TiMoNbIr (space group F-43m) | DFT (PBEsol) | ΔE_f: -0.35 eV per atom
rhombohedral ordered AlP₀.₆As₀.₂Sb₀.₂ (space group R3m) | GFN1-xTB (tight binding) | volume: 22.1 Å^3/atom
cubic LiPtIn₂ (space group Fm3̄m) | GAM | minimum optical phonon frequency ω_min at the Γ point (imaginary modes negative): 108.8 1/cm
hexagonal Ca₂PdAuP₂ (space group P6̄m2) | SCAN | near-Fermi-level density of states (DOS, window half-width ≈ 0.2 eV): 0.184 states/eV per atom
rhombohedral AuInSn (space group R3̄m) | MACE-MPA-0 (machine-learned potential) | elastic stiffness coefficient c44: 18.69 GPa | Poisson's ratio ν_H in the Hill approximation: 0.372 | polycrystalline longitudinal sound velocity: 2.965 km s⁻¹ | v_t (polycrystal): 1.339 km s⁻¹ | Debye temperature from elastic constants: 152.6 K
MoVP (space group P-62m), on the lattice of NbVP | PBEsol+DMFT | calculated energy band gap: 0.00 eV
Al3P2Sb (space group I-4m2), -1% biaxial strain in the (001) plane | r2SCAN meta-GGA | volume: 23.0 Å^3/atom
tetragonal AgCuPS₄ (space group I4̄), under biaxial strain of -3% in the (001) plane | DFT (PBEsol) | near-Fermi-level density of states (DOS, window half-width ≈ 0.2 eV): 0.855 states/eV per atom | elastic strain energy: 4.124 meV atom⁻¹ | average in-plane normal stress (+ tensile, − compressive): -0.684 GPa
orthorhombic HfPdGeSi (space group Pmn2₁) | HSE06 hybrid DFT | ΔE_f: -0.48 eV per atom
orthorhombic ordered Al₀.₆Ga₀.₄As (space group Imm2) | PET-OMAD-S (machine-learned potential) | volume: 22.9 Å^3/atom
orthorhombic Sr₄N₂Se (space group Cmcm), in the Ca₄N₂Se lattice | HSE06 hybrid DFT | calculated energy band gap: 1.43 eV
InGa5AlP7 (space group R3m), on the lattice of InGa5AlAs7 | r²SCAN+SOC | calculated energy band gap: 1.05 eV
tetragonal NiRh₂Ga₃ (space group P4/mmm) | rSCAN | volume: 13.0 Å^3/atom
RbNaTeBr4Cl2 (space group C2) | rSCAN (remark: doubtful) | hole effective mass (harmonic mean over directions): 4.598 m_e
YAuIn5 (space group P4/mmm) | HSE06 hybrid DFT (remark: without LO-TO splitting) | top zone-centre optical mode: 157 1/cm
tetragonal Mg₂KGaS₄ (space group I4̄2m) | PET-MAD-S 1.6 (machine-learned potential) | volume: 23.4 Å^3/atom
monoclinic LiCa₂La₃Co₃Cu₃ (space group C2) | optB88-vdW (remark: doubtful: it includes the strain energy of another functional's geometry) | ΔE_f: -0.04 eV per atom
orthorhombic Rb₂PdClF₂Br (space group Amm2) | PET-MAD-S 1.6+D3(BJ) (machine-learned potential) | volume: 24.5 Å^3/atom
monoclinic SnPbGe₃Si₃ (space group Pm) | r2SCAN meta-GGA | smallest first-neighbour distance of lead: 2.663 Å | maximum first-shell bond length around lead: 2.825 Å
rhombohedral InAl₆P₇ (space group R3m) | PET-OMat-S+D3(BJ) (machine-learned potential) | Hill-averaged shear modulus G_H: 43.48 GPa | Young's modulus E in the Hill approximation: 111.2 GPa | elastic stiffness coefficient c11: 149.3 GPa | elastic stiffness coefficient c12: 54.91 GPa | elastic stiffness coefficient c13: 45.24 GPa | elastic stiffness coefficient c33: 163.8 GPa
tetragonal CaLaRu₂Sn₂ (space group P4mm) | DFT-LDA | ΔE_f: -0.49 eV per atom
stannite copper cadmium germanium selenide | HSE06 hybrid DFT | ΔE_f: -0.47 eV per atom
hexagonal yttrium oxide (space group P3̄m1), uniaxial [11̄00] strain of +2.25% | DFT (PBEsol) (remark: without LO-TO splitting) | top zone-centre optical mode: 508 1/cm; vs experiment: unstrained Y2O3 (Ia-3): highest zone-centre phonon = 592 cm⁻¹ (powder, Raman)
chalcopyrite zinc germanium nitride | BEEF-vdW | ΔE_f: -0.15 eV per atom
tetragonal CuAg₈ (space group I4/mmm) | MACE-MPA-0 (machine-learned potential) | Hill-averaged shear modulus G_H: 26.83 GPa | Young's modulus E in the Hill approximation: 72.87 GPa | elastic stiffness coefficient c11: 131.1 GPa | elastic stiffness coefficient c12: 48.75 GPa | elastic stiffness coefficient c13: 76.97 GPa | elastic stiffness coefficient c33: 103.1 GPa
monoclinic Rb₂KTlI₄ (space group P2/m) | r²SCAN+SOC | volume: 47.3 Å^3/atom
hexagonal NbMo₂AlC₂ (space group P6₃/mmc) | r2SCAN meta-GGA | volume: 12.7 Å^3/atom
In2Se (space group P-3m1), -1% biaxial strain in the (11-20) plane | DFT (PBEsol) | volume: 25.9 Å^3/atom
trigonal BeCdHgSe₃ (space group P3m1), in the BeCdHgS₃ lattice | HSE03 | calculated energy band gap: 1.34 eV
monoclinic Y₄PAsBiSb (space group P2/m) | r2SCAN meta-GGA | ΔE_f: -1.54 eV per atom
cubic CsYRuH₆ (space group F4̄3m) | DFT (PBEsol) | ΔE_f: -0.23 eV per atom
InGaTe (space group P3m1), +2% uniaxial strain along [0001] | HSE06 hybrid DFT | near-Fermi-level density of states (DOS, window half-width ≈ 0.2 eV): 0.250 states/eV per atom | mean magnitude of the group velocity on the Fermi surface: 7.906 10⁵ m/s | elastic strain energy: 0.378 meV atom⁻¹ | σ_uniaxial (tensile > 0): 0.222 GPa